* tungsten(VI) oxide in P6/m: r²SCAN+U E$_f$ -2.19 eV/atom [experiment: WO3 (P21/c): formation enthalpy -842.9 kJ/mol]
* La$_2$Ni$_3$PdSb$_4$ in P4/nmm: r²SCAN E$_f$ -0.81 eV/atom
* AgNiVO$_4$ in Pnma: r²SCAN+rVV10 E$_f$ -1.70 eV/atom
* ZrGaSi in Cmcm: r²SCAN E$_f$ -0.61 eV/atom
* GeTaF$_9$ in R$\bar{3}$: r²SCAN+D4 E$_f$ -3.02 eV/atom
* Sr$_2$Bi$_3$O$_6$ in Amm2: HSE E$_f$ -1.76 eV/atom
* Hf$_2$As$_4$O$_{13}$ in P2$_1$: r²SCAN E$_f$ -2.05 eV/atom
* hollandite-type KMn$_4$O$_8$: GGA-PBEsol E$_f$ -1.83 eV/atom
* Be$_4$ZrN$_4$ in C2/c: r²SCAN E$_f$ -1.26 eV/atom
* La$_{19}$Ir$_4$In$_{17}$ in P4/m: r²SCAN E$_f$ -0.69 eV/atom
* NbPd7Zn7KF48 in P1: r²SCAN0 E$_f$ -2.12 eV/atom
* MgHfPt$_5$ in P4/mmm: r²SCAN E$_f$ -0.79 eV/atom
* Na$_3$AuO$_2$ in P4$_2$/mnm: r²SCAN E$_f$ -1.20 eV/atom
* Hf6Ge7Se7 in I4/mmm: r²SCAN E$_f$ -0.93 eV/atom
* PaB$_2$C in R$\bar{3}$m: r²SCAN E$_f$ -0.56 eV/atom
* Mg$_6$Zn$_7$InTe$_7$Se$_7$ in P1: HSEsol E$_f$ -0.89 eV/atom